Ca$_{3}$Pb$_{4}$Hg$_{3}$S$_{10}$ in No. 6 by r2SCAN meta-GGA -> cell volume per atom 24.9 Å³ per atom
LiBe$_{4}$AlN$_{4}$ in No. 10 by r2SCAN meta-GGA -> cell volume per atom 7.0 Å³ per atom
RhGeO$_{4}$ in No. 109 by r2SCAN meta-GGA -> cell volume per atom 9.9 Å³ per atom
ordered Mg$_{0.5}$Cd$_{0.5}$Te in No. 26 by r²SCAN+rVV10 -> cell volume per atom 34.0 Å³ per atom
CoIn$_{2}$VO$_{6}$ in No. 7 by r²SCAN+U -> cell volume per atom 10.9 Å³ per atom
monoclinic lithium barium orthophosphate by DFT (PBE) -> cell volume per atom 14.4 Å³ per atom
MnO(SO$_{4}$) in No. 15 by r²SCAN+rVV10 -> cell volume per atom 10.9 Å³ per atom
CaMgAgCd in No. 216 by r2SCAN meta-GGA -> cell volume per atom 22.8 Å³ per atom
KTcOF$_{3}$ in No. 63 by r2SCAN meta-GGA -> cell volume per atom 15.4 Å³ per atom
La$_{2}$Pt$_{3}$Ge in No. 194 by r2SCAN meta-GGA -> cell volume per atom 20.0 Å³ per atom
Ra$_{2}$AcPaO$_{6}$ in No. 12 by r2SCAN meta-GGA -> cell volume per atom 19.1 Å³ per atom
rhenium diboride (ReB$_{2}$) in No. 59 by DFT (PBE) -> cell volume per atom 9.2 Å³ per atom [measured: ReB2 (P63/mmc): volume = 9.08 Å³/atom (diffraction)]
LiLuH3 in P63/mmc by r2SCAN meta-GGA -> cell volume per atom 10.1 Å³ per atom
Cs$_{4}$CuCl$_{5}$ in No. 115 by r²SCAN+rVV10 -> cell volume per atom 30.8 Å³ per atom
Zr2Mo3Ge4 in P21/c, no spin by r2SCAN meta-GGA -> cell volume per atom 16.6 Å³ per atom
C15 TaCo$_{2}$ in No. 227 by r2SCAN meta-GGA -> cell volume per atom 12.8 Å³ per atom [measured: volume = 12.59 Å³/atom (diffraction)]
RhIrPt in No. 156 by r2SCAN meta-GGA -> cell volume per atom 14.4 Å³ per atom
Ni$_{2}$MnO$_{6}$ in No. 162 by r²SCAN+rVV10 -> cell volume per atom 9.9 Å³ per atom
La2YScO6 in P21/c by DFT (PBE) -> cell volume per atom 14.5 Å³ per atom
NdSb in Fm-3m by r²SCAN+rVV10 -> cell volume per atom 32.4 Å³ per atom [measured: volume = 31.54 Å³/atom (diffraction)]
PbPt$_{2}$O$_{6}$ in No. 31 by r2SCAN meta-GGA -> cell volume per atom 12.9 Å³ per atom
monoclinic Cs2NbHO3 in Cm, no. 8 by r2SCAN meta-GGA -> cell volume per atom 18.8 Å³ per atom
Cd$_{2}$SiTe$_{4}$ in No. 82 by r2SCAN meta-GGA -> cell volume per atom 33.2 Å³ per atom
gamma-caesium lead chloride by DFT (PBE) -> cell volume per atom 35.6 Å³ per atom [measured: CsPbCl3 (Pm-3m): volume = 35.22 Å³/atom (diffraction)]
AgPN2 in I-42d by r2SCAN meta-GGA -> cell volume per atom 11.0 Å³ per atom
Pd$_{2}$TlSb in No. 187 by r2SCAN meta-GGA -> cell volume per atom 20.9 Å³ per atom
TiFe5 in F-43m by DFT (PBE) -> cell volume per atom 12.4 Å³ per atom
PdPtS2 in Pmmm by r2SCAN meta-GGA -> cell volume per atom 18.8 Å³ per atom
Li$_{5}$AlS$_{4}$ in No. 11 by r2SCAN meta-GGA -> cell volume per atom 16.6 Å³ per atom
NaSrZn$_{2}$Ge$_{2}$ in No. 164 by r2SCAN meta-GGA -> cell volume per atom 22.9 Å³ per atom
La$_{4}$Pt$_{5}$Bi in No. 83, ISPIN = 1 by DFT (PBE) -> cell volume per atom 24.7 Å³ per atom
ScU3O6(OH)6 in R-3 by r²SCAN+U -> cell volume per atom 12.1 Å³ per atom